- La$_2$FeAlO$_6$ in No. 123: MACE-MPA-0 (machine-learned potential) volume 11.7 Å³ per atom
- Ta3V3GaGe in R3: PET-MAD-S 1.6 (machine-learned potential) volume 15.3 Å³ per atom
- WAsF in P-6m2: rev-vdW-DF2 volume 15.8 Å³ per atom
- Ga$_2$SeS in No. 187: PBE+D4 volume 22.7 Å³ per atom
- Sn2GeSi in C2/m: GFN1-xTB (tight binding) volume 27.2 Å³ per atom
- ScInAl$_2$N$_4$ in No. 156, -1.5% equibiaxial strain in (11-20): rSCAN volume 12.4 Å³ per atom
- defect chalcopyrite CdIn$_2$Se$_4$ in No. 82: r2SCAN volume 29.4 Å³ per atom
- Ge$_3$Si$_2$ in No. 160, -0.8% equibiaxial strain in (0001): GFN1-xTB (tight binding) volume 23.1 Å³ per atom
- HfW2CN2 in P3m1, at 2 GPa: PBEsol volume 12.7 Å³ per atom
- Sn$_5$Si$_3$ in No. 1, -1.6% equibiaxial strain in (001): PBEsol volume 25.1 Å³ per atom
- TiGaAl in No. 109: PET-OMAD-S (machine-learned potential) volume 15.3 Å³ per atom
- aluminum chloride in C2/m, +1% biaxial strain in the (001) plane: revPBE+D3(BJ) volume 21.8 Å³ per atom; vs observed: unstrained AlCl3 (C2/m): volume 22.09 Å³/atom (diffraction)